First-principles data

According to PBEsol, Y2C in P-3m1 has a volume of 22.5 Å³/atom. In the lab, Y2C (R-3m) shows a volume of 22.71 Å³/atom (diffraction). According to rVV10, ordered CaGe2As1.5P0.5 in Pm has a shear modulus (Hill average) of 32.03 GPa, a Young's modulus (Hill average) of 77.62 GPa, a highest zone-centre vibration of the computed cell of 261.6 cm⁻¹, an energy of mixing from CaGe2P2 and CaGe2As2 in the R-3m structure of 3.134 meV/atom and a Poisson's ratio (Hill average) of 0.212. At the PBEsol level, BaAuIn2Ge in I4mm (on the lattice of BaAuAl2Ge) shows a density of states within about 0.2 eV of the Fermi level of 0.285 states/eV per atom, a Drude plasma energy (mean over directions) of 4.217 eV, a Drude plasma energy (in the basal plane) of 4.790 eV, a Drude plasma energy (along c) of 2.732 eV, a resistivity times mean free path, ρλ (mean over directions) of 21.22 10⁻¹⁶ Ω m² and a resistivity times mean free path, ρλ (in the basal plane) of 17.00 10⁻¹⁶ Ω m². At the EV93 level, ordered Sc2Se1.5S0.5Te in C2 (+2% biaxial strain in the (010) plane) (remark: doubtful) shows a mean electronic relative permittivity of 9.757 and a long-wavelength refractive index (mean over directions) of 3.124. At the vdW-DF2 level, GaAl2B2N5 in R3m (-2.25% biaxial strain in the (0001) plane) shows a calculated smallest direct gap of 4.063 eV. At the HSE06 level, MgYScIn in F-43m shows a density of states within about 0.2 eV of the Fermi level of 0.518 states/eV per atom, a mean Fermi velocity of 4.111 10⁵ m/s, a shear modulus (Hill average) of 34.32 GPa, a Young's modulus (Hill average) of 86.40 GPa, an elastic constant C11 of 76.48 GPa and an elastic constant C12 of 51.24 GPa. At the PET-OMat-S (machine-learned potential) level, PtCuZn in I4mm shows a lowest optical phonon at the zone centre (negative if imaginary) of 137.6 cm⁻¹. At the HSE06+D3(BJ) level, AsP7S12 in P1 (remark: doubtful: it includes the strain energy of another functional's geometry) shows an energy of mixing from As2S3 and P2S3 in the P21/c structure of -1.375 meV/atom. At the PBEsol level, Ga2Ge2O7 in C2/m shows an electron effective mass of 0.26 m_e. According to HSE06+D3(BJ), Te2PtS6 in C2/m has a calculated band gap of 1.09 eV. At the MACE-MPA-0+D3(BJ) (machine-learned potential) level, ordered Ba0.5Sr0.5TeO4 in R-3 shows a shear modulus (Hill average) of 18.05 GPa, a Young's modulus (Hill average) of 47.76 GPa, an elastic constant C11 of 73.89 GPa, an elastic constant C12 of 43.08 GPa, an elastic constant C13 of 33.33 GPa and an elastic constant C33 of 50.64 GPa. According to PET-OMAD-S (machine-learned potential), ordered Ga0.75Al0.25P0.25As0.75 in Pmm2 (-1.5% biaxial strain in the (001) plane) has a volume of 21.8 Å³/atom. According to SCAN+rVV10, ordered In0.25Al0.75As0.25P0.25Sb0.5 in Cm has a hole mass (harmonic mean over directions) of 0.230 m_e and an energy of mixing from InAl3As2Sb2 and InAl3P2Sb2 in the Cm structure of 5.172 meV/atom. At the TPSSh level, RbLi2YCl6 in R-3 (+3.6% shear strain between [0001] and [1-100]) shows a calculated smallest direct gap of 6.476 eV. According to LDA, Ga5P2As3 in I-4m2 has a volume of 21.2 Å³/atom. According to LDA, HgCd2STe2 in Cm has a volume of 29.6 Å³/atom. At the PBEsol level, ScSb2S4Br in C2/m (remark: doubtful: it relaxed to a cell whose proportions differ from the given one's by over 8%) shows a lowest optical phonon at the zone centre (negative if imaginary) of 51.14 cm⁻¹. At the r²SCAN+D3(BJ) level, SrGaTaS5 in C2/c shows a calculated smallest direct gap of 0.462 eV. At the HSE06+D3(BJ) level, InAl2Se3 in C2/m shows a formation energy of -0.69 eV/atom. According to HISS+SOC, Cs2SrF4 in I4/mmm (+0.5% biaxial strain in the (001) plane) has a volume of 24.2 Å³/atom. According to HSE06, MgSc2Ta in Cmmm has a volume of 22.1 Å³/atom. According to optPBE-vdW, orthorhombic SrCuO2 has a volume of 14.8 Å³/atom. According to PBEsol, Ti2Mo2Ru in I4/mmm has a volume of 14.8 Å³/atom. At the MACE-MPA-0 (machine-learned potential) level, Ca2SnSe3 in P-3m1 shows a lowest optical phonon at the zone centre (negative if imaginary) of 50.58 cm⁻¹. At the HSE06+D3(BJ) level, H2AlBr5 in P1 shows a lowest optical phonon at the zone centre (negative if imaginary) of 33.55 cm⁻¹. According to PBEsol, ordered ZnSe0.625Te0.375 in P3m1 has an electron effective mass of 0.09 m_e. At the PBEsol level, Ti4MoCu3 in P4/mmm (on the lattice of Ti4MoRu3) shows a mean distance to the nearest neighbour of 2.649 Å and a mean distance from the Cu site to its 8 nearest neighbours of 2.661 Å. According to PBEsol, InB3P2Sb2 in Cmm2 has a formation energy of 0.33 eV/atom. At the r²SCAN level, Sc2ZrInN in P4/mmm shows a volume of 17.8 Å³/atom. According to CHGNet 0.3.0 (machine-learned potential), stannite Cu2CdSnSe4 (-3.6% biaxial strain in the (100) plane, other dimensions held) (remark: without LO-TO splitting) has a highest zone-center phonon of 195 cm-1. At the PBEsol level, ordered Cd0.2Mg0.6Zn0.2S0.4Te0.6 in Cm (-0.8% biaxial strain in the (001) plane) (remark: without LO-TO splitting) shows a highest zone-center phonon of 347 cm-1. At the HSE06 level, Mo2CuNi in Pmm2 shows a lowest optical phonon at the zone centre (negative if imaginary) of -64.91 cm⁻¹.